## CsOsF6 (R-3), +3% uniaxial strain along [1-100]
DFT (r2SCAN) results
magnetic moment: 0.38 μB/atom

## HfZnMgO4 (Imma, #74)
PET-OMat-S+D3(BJ) (machine-learned potential) results
isotropic shear modulus μ (Hill approximation): 70.80 GPa
Young's modulus E in the Hill approximation: 183.1 GPa
Hill-averaged Poisson ratio: 0.293
vL (polycrystal): 5.993 km s⁻¹
transverse wave speed cT in a polycrystalline solid: 3.244 km s⁻¹
Debye temperature from elastic wave velocities: 474.6 K

## gallium niobate (I-4, #82), +2% uniaxial strain along [110], other dimensions held
DFT (r2SCAN) results
lowest ω_opt(Γ) (< 0 if imaginary): 76.58 cm⁻¹
average high-frequency dielectric constant: 2.356
orientationally averaged refractive index in the long-wavelength limit: 1.535
birefringence n∥ − n⊥ relative to the optic axis: 0.009

## half-Heusler FeTaSb (F-43m, #216), +0.8% biaxial strain in the (111) plane
PET-OMat-S (machine-learned potential) results
isotropic average of the lattice thermal conductivity tensor at 300 K: 22.18 W/m·K
κL (⊥ c, 300 K): 22.11 W/m·K
c-axis lattice thermal conductivity at 300 K: 22.33 W/m·K
lattice thermal conductivity (κxx + κyy + κzz)/3 at 300 K with one isotope per element: 22.34 W/m·K
observed: unstrained FeTaSb (F-43m): thermal conductivity 8.8 W/(m K) (polycrystal, 295 K, laser flash)